r2SCAN gives trigonal BaFeSbO6 in P312 (AFM stacking of FM (0001) layers) an a-axis lattice constant of 5.133 Å, a length of lattice vector c of 5.772 Å, a density of 5.181 g/cc and a mean nearest-neighbor separation of 1.969 Å. r2SCAN predicts that hexagonal Mg4Pd2GaAl in P-6m2 has an a-axis lattice constant of 4.380 Å, a length of lattice vector c of 8.629 Å, a density of 4.711 g/cc and a mean nearest-neighbor separation of 2.700 Å. r2SCAN gives triclinic C14H18Br2At2N2 in P-1 (under uniaxial strain of -0.75% in the [100] direction) an a-axis lattice constant of 7.671 Å, a unit cell dimension b of 8.414 Å, a length of lattice vector c of 8.769 Å, a density of 2.615 g/cc, a mean nearest-neighbor separation of 1.298 Å and a shortest N–neighbor distance in the first coordination shell of 1.352 Å. HSE06+D3 gives monoclinic C2H6Zn in P2_1/c (remark: doubtful: two programs disagree under rVV10) an a-axis lattice constant of 3.979 Å and a length of lattice vector c of 7.579 Å. Experiment gives it a = 7.457 Å (single crystal, 150 K, single-crystal X-ray diffraction, on the paper's own axes). HSE06 predicts that stannite-type Cu2HgGeS4 has an a-axis lattice constant of 5.519 Å, a length of lattice vector c of 10.60 Å, a density of 5.437 g/cc, a mean nearest-neighbor separation of 2.303 Å, a shortest Hg–neighbor distance in the first coordination shell of 2.561 Å and a d_max from Hg to its first coordination shell of 2.561 Å. As measured, Cu2HgGeS4 (I-42m) has a = 5.487, c = 10.542 Å (diffraction) and a density of 5.5339 g/cm³ (tetragonal, low-temperature modification, X-ray density). PBEsol gives monoclinic Fe9CoPt2 in C2/m an a-axis lattice constant of 8.185 Å, a unit cell dimension b of 5.764 Å, a length of lattice vector c of 6.441 Å, a density of 10.95 g/cc, a mean nearest-neighbor separation of 2.453 Å and a conventional unit-cell parameter β of 108.2 degrees. r2SCAN+rVV10 gives monoclinic Ta4ReTe10 in Cm (biaxially strained by +2% in the (001) plane) an a-axis lattice constant of 20.64 Å, a unit cell dimension b of 3.727 Å, a length of lattice vector c of 10.82 Å, a density of 8.773 g/cc, a mean nearest-neighbor separation of 2.756 Å and a shortest Re–neighbor distance in the first coordination shell of 2.689 Å. r2SCAN predicts that Sr2Ag2PSb in P-6m2 (at 0.5 GPa) has an a-axis lattice constant of 4.605 Å, a length of lattice vector c of 8.434 Å, a density of 5.829 g/cc, a mean nearest-neighbor separation of 2.882 Å, a shortest P–neighbor distance in the first coordination shell of 2.659 Å and a d_max from P to its first coordination shell of 2.659 Å.